PBE predicts that TiSiO4 [Cmmm] has a calculated minimum direct band gap of 1.067 eV.

HSE06@PBE gives NaKH2O2 [Pm] a calculated minimum direct band gap of 4.666 eV.

WC gives SnSiO4 [C2] a calculated minimum direct band gap of 2.886 eV.

r2SCAN gives NbScMg4O8 [I-4] (on the lattice of Mg4AlNbO8) a calculated minimum direct band gap of 3.794 eV.

HSE06 predicts that ferroelectric NbLiO3 [R3c] (-0.75% biaxial strain in the (0001) plane) has a calculated minimum direct band gap of 4.949 eV. As measured, unstrained NbLiO3 (R3c) has a smallest direct gap of 4.3 eV (single crystal, 298 K, direct transition).

mBJ predicts that HfBaSi3O9 [P-6c2] has a calculated minimum direct band gap of 7.257 eV.

PBE predicts that SiO2 [C2/c] has a calculated minimum direct band gap of 5.596 eV. When SiO2 (P42/mnm) is measured, the optical gap is 8.75 eV (single crystal, 290 K, optical absorption threshold).

PBE predicts that Ge3Si [R-3m] (+1.5% shear strain between [11-20] and [1-100]) (remark: doubtful: the gap is so narrow that the bands may be crossed or inverted) has a calculated minimum direct band gap of 0.280 eV.